1. monoclinic Y$_{5}$S$_{7}$ (C2/m): r²SCAN+D3(BJ) electronic density of states near the Fermi level (within about 0.4 eV) 0.166 states/eV per atom
2. monoclinic MgHg$_{2}$Se$_{3}$ (Cc): WC (remark: doubtful: the gap is so narrow that the bands may be crossed or inverted) calculated electronic band gap 0.06 eV
3. rhombohedral Si$_{4}$NbC$_{3}$N$_{2}$ (R-3m): SevenNet-0 (machine-learned potential) G$_{VRH}$ 56.39 GPa, Hill-averaged Young's modulus 159.9 GPa, elastic stiffness coefficient c$_{11}$ 520.8 GPa, elastic stiffness coefficient c$_{12}$ 274.4 GPa, elastic stiffness coefficient c$_{13}$ 174.4 GPa, elastic stiffness coefficient c$_{33}$ 623.2 GPa
4. tetragonal O (P4$_{2}$/mnm), under 1.5 GPa: r²SCAN+D3(BJ) magnetization M 1.00 μB per atom
5. PbHfO3 (R-3): r2SCAN calculated density 8.408 g/cm3, mean nearest-neighbour (NN) spacing 2.114 Å, unit cell dimension a 5.487 Å, unit cell dimension c 19.71 Å, average distance from the Hf site to its 6 nearest neighbors 2.077 Å
6. monoclinic Tl$_{4}$SSe (C2/m): HSE03 electronic density of states near the Fermi level (within about 0.2 eV) 0.049 states/eV per atom
7. orthorhombic NaHCl$_{2}$ (Pnnm), +4.5% strain applied along the [010] axis: SevenNet-l3i5 (machine-learned potential) atomic volume 21.7 Å³ per atom
8. orthorhombic TlAuS$_{2}$ (Cmcm): PBE0 (remark: doubtful: the step to a band edge, which was taken from another method's bands, may not hold here) calculated electronic band gap 1.77 eV
9. monoclinic CaFeCl$_{5}$ (C2/c): MACE-MPA-0 (machine-learned potential) (remark: not the ground state; without LO-TO splitting) highest phonon wavenumber at q = 0 (without LO–TO splitting) 277 cm^-1
10. Pd4InSn2Sb (Pmm2): HSE06 electronic density of states near the Fermi level (within about 0.2 eV) 0.288 states/eV per atom, G$_{VRH}$ 29.38 GPa, Hill-averaged Young's modulus 81.16 GPa, isotropic Poisson ratio (VRH) 0.381, v$_{L}$ (polycrystal) 3.932 km/s, transverse sound velocity v$_{t}$ of the polycrystalline aggregate 1.722 km/s
11. trigonal Al$_{6}$NP$_{4}$As (P3m1): MS1 threshold energy for strong absorption (10 per micrometer) 3.878 eV, R at 589 nm 23.79 %, refractive index at 589 nm 2.901, k at 589 nm 0.092, refractive index at 193 nm 2.033, k at 193 nm 2.681
12. orthorhombic Nb$_{2}$C (Pnnm): vdW-DF-cx calculated electronic band gap 0.00 eV; vs experimental value: NbC0.5 (alloy, orthorhombic): band gap = 0 eV (a metal, no gap)
13. trigonal Co$_{2}$AlSn$_{2}$ (P-3m1): PBEsol electronic density of states near the Fermi level (within about 0.2 eV) 0.347 states/eV per atom
14. Hg2Cd3Se3Te2 (R3m): SevenNet-0 (machine-learned potential) ΔH$_{f}$ -0.41 eV per atom
15. orthorhombic BaCu$_{2}$GeS$_{4}$ (I222): PBEsol harmonic mean of the directional hole effective masses 0.494 m_e
16. orthorhombic Bi$_{2}$Se$_{3}$: r²SCAN0 calculated minimum direct band gap 2.369 eV; vs experimental value: Bi2Se3 (quintuple-layer structure, R-3m): band gap = 0.3 eV (ARPES)
17. orthorhombic La$_{4}$ZnPdN$_{4}$ (Cmmm): SevenNet-0 (machine-learned potential) frequency of the lowest Γ-point optical mode (negative values denote imaginary frequencies) 46.32 cm^-1
18. SrCuAs (P4/nmm): MS-B86bl ΔH$_{f}$ -0.68 eV per atom
19. rhombohedral V$_{3}$Mo$_{2}$ (R-3m), -1.5% strain applied along the [11-20] axis: r2SCAN atomic volume 14.1 Å³ per atom
20. SbTeSe3 (P21/m), at 1.5 GPa: OFR2 (remark: doubtful: the cell's symmetry or starting geometry may have kept it from a lower structure) electronic density of states near the Fermi level (within about 0.2 eV) 0.385 states/eV per atom
21. monoclinic Co$_{5}$Ni$_{7}$ (C2/m): PBEsol ΔH$_{f}$ -0.01 eV per atom
22. W3MoCu2Ru10 (P4/mmm): PET-OMat-S (machine-learned potential) elastic stiffness coefficient c$_{44}$ 168.8 GPa, isotropic Poisson ratio (VRH) 0.298, v$_{L}$ (polycrystal) 5.791 km/s, transverse sound velocity v$_{t}$ of the polycrystalline aggregate 3.106 km/s, elastic-constant Debye temperature T$_{D}$ 427.0 K
23. tetragonal InGaAs$_{2}$ (P4/mmm): r2SCAN electronic density of states near the Fermi level (within about 0.4 eV) 0.527 states/eV per atom
24. rhombohedral RuCu$_{3}$Al$_{3}$ (R3m): PET-OMat-S (machine-learned potential) (remark: without LO-TO splitting) highest phonon wavenumber at q = 0 (without LO–TO splitting) 333 cm^-1